compound  symmetry  system  experimental value  theory  remark  result
MnSi2  P4/mmm  -  -  PBEsol  -  elastic stiffness constant C12 145.0 GPa; elastic stiffness constant C13 123.3 GPa; elastic stiffness constant C33 393.4 GPa; elastic stiffness constant C44 118.7 GPa; largest on-site spin moment 0.335 Bohr magnetons; Poisson's ratio (Voigt–Reuss–Hill average) 0.268
antifluorite lithia  -  -3% biaxial strain in the (110) plane  unstrained Li2O (Fm-3m): volume = 8.23 Å³/atom (diffraction)  PET-OMat-S (machine-learned potential)  -  mean atomic volume 7.9 Å³/atom
MgHg2Zn3S6  P3m1  at 1 GPa  -  DD-RSH-CAM  -  calculated Eg (direct) 2.378 eV
Zr3Co6AlIn2  Immm  -  -  r2SCAN  -  N(E) within ~0.4 eV of EF 0.632 states/eV per atom; degree of spin polarisation around EF 7.18 %; maximum zone-centre phonon frequency ω_max of the modelled cell 305.5 cm^-1; largest on-site spin moment 0.869 Bohr magnetons; ZrCo2Al–ZrCo2In mixing energy (Fm-3m endmembers as reference) 2.502 meV/atom
HfZr2Ta3Mn6  Cmmm  -  -  optB86b-vdW  doubtful: it includes the strain energy of another functional's geometry  HfTaMn2–ZrTaMn2 mixing energy (P4/mmm endmembers as reference) 0.406 meV/atom
InAl5Sb6  C222  -  -  DD-RSH-CAM  -  calculated band gap 1.64 eV
CrTiCoSi  F-43m  -  -  SevenNet-0 (machine-learned potential)  -  GH 44.09 GPa; aggregate Young's modulus Y (VRH) 124.0 GPa; elastic stiffness constant C11 271.1 GPa; elastic stiffness constant C12 194.7 GPa; elastic stiffness constant C44 48.50 GPa; Poisson's ratio (Voigt–Reuss–Hill average) 0.406
HfTiSe2Te2  Pm  -  -  rVV10  -  formation energy per atom -0.93 eV/atom